Calculated properties

Task: estimate the r²SCAN result for RuWO₄ (Pnc2).
Answer: mean atomic volume 11 Å^3/atom

Task: estimate the r²SCAN result for MgHfZn₂ (P6₃/mmc).
Answer: mean atomic volume 18 Å^3/atom

Q: What does r²SCAN give for Ba₂SmMgN₃ (Pnma)?
A: The mean atomic volume is 19 Å^3/atom.

Q: What does r²SCAN+U+rVV10 give for Fe2(SO4)2(OH)2·7H2O (P1)?
A: The mean atomic volume is 9 Å^3/atom.
In experiments on Fe2H16S2O17 (P-1), the volume is 9.30 Å³/atom (diffraction).